Calculated properties

## Ir2InSn (P4/mmm)
DFT (PBEsol) results
bulk resistivity at room temperature: 10.6 μΩ-cm

## TiZrTa<sub>2</sub>Si<sub>2</sub> (titanium zirconium tantalum silicide) (I4mm)
hybrid DFT (HSE06) results
DOS within ~0.2 eV of E<sub>F</sub>: 0.363 states/eV per atom
Hill shear modulus: 66.59 GPa
polycrystalline Young's modulus (Hill): 176.3 GPa
elastic tensor component C<sub>11</sub>: 211.5 GPa
elastic tensor component C<sub>12</sub>: 189.2 GPa
elastic tensor component C<sub>13</sub>: 88.15 GPa

## BeHgMg<sub>2</sub>Se<sub>4</sub> (beryllium mercury magnesium selenide) (R3m)
sX-LDA results
calculated E<sub>g</sub> (direct): 1.437 eV

## TaNb2Mo3Al2 (C2)
r2SCAN+D3(BJ)-ATM results
calculated VBM–CBM gap: 0.00 eV

## KMg<sub>2</sub>BO<sub>3</sub>Br<sub>2</sub> (R32)
DFT (r2SCAN) results
formation energy: -2.51 eV per atom

## Pb<sub>2</sub>O<sub>3</sub> (lead oxide) (P2<sub>1</sub>/c), at 16 GPa
DFT (r2SCAN) results
low-frequency dielectric constant: 26.8
observed: Pb2O3 (P21/c) at ambient pressure: static permittivity 15 (powder, 300 K, dielectric measurement)

## intermetallic TaNi<sub>6</sub>In (P4/mmm)
DFT (PBEsol) results
elastic tensor component C<sub>33</sub>: 300.0 GPa
elastic tensor component C<sub>44</sub>: 125.1 GPa
Hill-averaged Poisson ratio: 0.287
longitudinal wave velocity of the polycrystalline aggregate: 5.584 km s⁻¹
transverse wave speed c<sub>T</sub> in a polycrystalline solid: 3.052 km s⁻¹
Debye temperature derived from elastic moduli: 440.8 K

## TiAu5 (Cmmm), at 15 GPa
DFT (PBEsol) results
atomic volume: 15.6 Å³ per atom

## TaW2VP4 (C2)
DFT (PBEsol) results
formation energy: -0.75 eV per atom

## HfNbTi<sub>2</sub>N<sub>2</sub> (hafnium niobium titanium nitride) (Pm), same cell size and shape as HfZrTi<sub>2</sub>N<sub>2</sub>
hybrid DFT (HSE06) results
calculated VBM–CBM gap: 0.00 eV

## CoAsO4 (C2/m), +2.4% biaxial strain in the (100) plane
r2SCAN+D3(BJ) results
remark: without LO-TO splitting
highest-frequency Γ mode without LO–TO splitting: 654 cm-1

## Cs2RbKCl3F (Pm)
PBEsol+D3(BJ) results
mixing energy relative to Cs<sub>2</sub>RbKF<sub>4</sub> and Cs<sub>2</sub>RbKCl<sub>4</sub> in the P2/m structure: 41.79 meV/atom

## SrN (strontium nitride) (C2/m)
DFT (r2SCAN) results
lattice parameter a: 13.57 angstrom
lattice constant b: 3.768 angstrom
lattice parameter c: 6.731 angstrom
volumetric mass density: 3.936 g/cm3
mean nearest-neighbour (NN) spacing: 2.229 angstrom
β (conventional cell): 94.81 deg
observed: a = 13.46, b = 3.81, c = 6.723 Å (diffraction, on the paper's own axes)

## intermetallic Ti<sub>3</sub>Au<sub>2</sub>Pb (P4/mmm)
hybrid DFT (HSE06) results
DOS within ~0.4 eV of E<sub>F</sub>: 0.431 states/eV per atom
spin polarisation in the vicinity of the Fermi level: 13.28 %
largest single-site spin moment (m<sub>max</sub>): 1.274 Bohr magnetons

## VNbCN (P4/nmm)
PBEsol+DMFT results
largest local d moment surviving at long times in the paramagnet: 0.200 Bohr magnetons
largest equal-time local magnetic moment of any d shell: 1.775 Bohr magnetons
quasi-particle mass in units of the bare band mass: 1.213

## ordered Rb<sub>0.5</sub>K<sub>0.5</sub>Cl (Fm-3m)
PET-MAD-S 1.6 (machine-learned potential) results
formation energy: -2.21 eV per atom

## Rh3Sn (I4/mmm), -3% biaxial strain in the (100) plane
hybrid DFT (HSE06) results
DOS within ~0.2 eV of E<sub>F</sub>: 0.785 states/eV per atom
mean magnitude of the group velocity on the Fermi surface: 3.322 10⁵ m/s
ΔE vs. the undeformed cell: 32.62 meV/atom
mean in-plane stress σ<sub>∥</sub> (positive = tensile): -12.32 GPa

## intermetallic Ag<sub>2</sub>Pd<sub>3</sub>Zn (P4/mmm)
hybrid DFT (HSE06) results
lowest ω<sub>opt</sub>(Γ) (< 0 if imaginary): 78.98 cm-1

## cubic BAs (F-43m), uniaxial strain ε = +3% along [001]
DFT (LDA) results
remark: without LO-TO splitting
highest-frequency Γ mode without LO–TO splitting: 691 cm-1
observed: unstrained BAs (zinc blende, F-43m): highest zone-centre phonon 698 cm⁻¹ (single crystal, 294 K, Raman spectroscopy)

## WVSiGe<sub>3</sub> (Amm2)
optB86b-vdW results
atomic volume: 14.7 Å³ per atom

## ZnRhCuSi (zinc rhodium copper silicide) (F-43m)
DFT (r2SCAN) results
formation energy: -0.15 eV per atom

## In<sub>2</sub>Te<sub>5</sub> (indium telluride) (I4/m)
PET-OMAD-S (machine-learned potential) results
elastic tensor component C<sub>44</sub>: 14.63 GPa
Hill-averaged Poisson ratio: 0.214
longitudinal wave velocity of the polycrystalline aggregate: 2.648 km s⁻¹
transverse wave speed c<sub>T</sub> in a polycrystalline solid: 1.598 km s⁻¹
Debye temperature derived from elastic moduli: 163.8 K

## InBN2 (P-4m2), at 1.5 GPa
hybrid DFT (HSE06) results
calculated E<sub>g</sub> (direct): 2.015 eV

## In<sub>4</sub>BiSb<sub>3</sub> (indium bismuth antimonide) (P-43m)
PBEsol+D3(BJ) results
calculated VBM–CBM gap: 0.00 eV